DFT results

At the GGA-PBEsol level, In<sub>2</sub>MgCl<sub>4</sub> (C2/m) shows an electron effective mass m* of 0.74 m_e.
At the HSE level, Ga<sub>4</sub>SiGeSe<sub>2</sub> (I-4) shows a formation energy from the elements of -0.3 eV/atom.
At the WC level, Ni<sub>2</sub>La<sub>2</sub>Ca<sub>4</sub>SrBa (I4/mmm) (remark: doubtful: it includes the strain energy of another functional's geometry) shows an energy of mixing ΔE<sub>mix</sub> (reference states: SrCa<sub>2</sub>LaNi and BaCa<sub>2</sub>LaNi, both in space group P4/mmm) of -0.977 meV per atom.
At the r²SCAN level, IrLaYSr<sub>2</sub> (P4/mmm) shows a D(E) averaged from about 0.2 eV below to about 0.2 eV above E<sub>F</sub> of 0.962 states/eV per atom, a ħω_p (directional average) of 2.547 eV, a basal-plane Drude plasma energy ħω_p of 2.575 eV, an unscreened plasma frequency along c of 2.490 eV, an orientation-averaged ρλ product of 29.74 10⁻¹⁶ Ω m² and a ρ<sub>0λ</sub> within the basal plane of 29.57 10⁻¹⁶ Ω m².
At the LDA level, Y6C3Se2S (C2/m) shows a D(E) averaged from about 0.4 eV below to about 0.4 eV above E<sub>F</sub> of 0.146 states/eV per atom.
At the EAM (force field) level, AgCu5 (P4/mmm) shows a bulk modulus of 142 GPa.
At the r²SCAN level, PdSr<sub>2</sub>H<sub>4</sub> (I4/mmm) shows a frequency of the lowest Γ-point optical mode (negative values denote imaginary frequencies) of 91.78 cm-1.
According to PET-OMat-S (machine-learned potential), ZnCoLu (Imma) has an arithmetic mean of the Voigt and Reuss shear moduli of 40.83 GPa, a Young's modulus E in the Hill approximation of 108.1 GPa, a Poisson's ratio (Voigt–Reuss–Hill average) of 0.324, a longitudinal sound speed in the polycrystalline material of 3.905 km s⁻¹, a transverse acoustic velocity v<sub>T</sub> in polycrystalline form of 1.993 km s⁻¹ and a Debye temperature (elastic) of 263.2 K.
According to HSE, LaPd4Au (Cmmm) has a D(E) averaged from about 0.2 eV below to about 0.2 eV above E<sub>F</sub> of 0.246 states/eV per atom.
At the BLYP level, Li<sub>3</sub>PS<sub>4</sub> (P-43m) shows a formation energy from the elements of -1.0 eV/atom.
At the r²SCAN level, Al3B2P4Sb (R3m) (on the lattice of Al3B2As4Sb) (remark: without LO-TO splitting) shows a highest optical phonon frequency at Γ of 695 cm-1.
According to MACE-MPA-0 (machine-learned potential), PdAu2Zn (I-4m2) has an arithmetic mean of the Voigt and Reuss shear moduli of 16.96 GPa, a Young's modulus E in the Hill approximation of 48.75 GPa, an elastic stiffness coefficient c<sub>11</sub> of 139.1 GPa, an elastic stiffness coefficient c<sub>12</sub> of 137.4 GPa, an elastic stiffness coefficient c<sub>13</sub> of 114.6 GPa and an elastic stiffness coefficient c<sub>33</sub> of 152.0 GPa.
According to r²SCAN, Si<sub>3</sub>C<sub>2</sub> (Cm) (+1.6% biaxial strain in (001), no Poisson relaxation) has an average nearest-neighbor distance of 1.872 Å, a smallest first-neighbour distance of silicon of 1.851 Å and a distance from Si to its farthest first-shell neighbor of 2.367 Å.
At the r²SCAN level, In<sub>3</sub>Ni<sub>3</sub>Rh<sub>3</sub>Sc<sub>2</sub>Y (Imm2) shows a mean Y–neighbor distance (8 nearest neighbors) of 2.848 Å.
According to GGA-PBEsol, SrCaWMoO8 (I-4) has an average volume per atom of 14 A^3/atom.
According to HISS, scheelite-type ScVO4 (I41/a) (remark: without LO-TO splitting) has a highest optical phonon frequency at Γ of 900 cm-1. When it is measured, the highest zone-centre phonon is 826.1 cm⁻¹ (powder, Raman).
At the LDA level, Ni3In (Pm-3m) (+2% uniaxial strain along [110], other dimensions held) shows a D(E) averaged from about 0.2 eV below to about 0.2 eV above E<sub>F</sub> of 1.211 states/eV per atom, an average v<sub>F</sub> of 2.081 10⁵ m/s, a spin polarization near E<sub>F</sub> of -37.61 % and a largest atomic spin magnetic moment of 0.212 Bohr magnetons.
According to GGA-PBEsol, MgTiPtCu (F-43m) has an average volume per atom of 15 A^3/atom.
At the HSE level, Pt8AgAu (P2/m) shows an average volume per atom of 16 A^3/atom.
According to r²SCAN, Zn<sub>2</sub>Cd<sub>2</sub>STe<sub>2</sub>Se (Pm) has a formation energy from the elements of -0.7 eV/atom.
According to r²SCAN, SrGe<sub>2</sub>Br<sub>5</sub>Cl (Cm) has a formation energy from the elements of -1.3 eV/atom.
At the r²SCAN level, TaKF<sub>6</sub> (Fm-3m) shows a calculated bandgap of 7.1 eV.
At the GW (G0W0 from PBE) level, SrC<sub>2</sub> (P4<sub>2</sub>/mnm) shows a calculated E<sub>g</sub>^dir of 4.614 eV.
At the GGA-PBEsol level, VAgF<sub>6</sub> (C2/m) (uniaxial strain ε = +1% along [010]) shows an E<sub>strain</sub> of 0.042 meV per atom and a uniaxial stress (tension positive) of 0.099 GPa.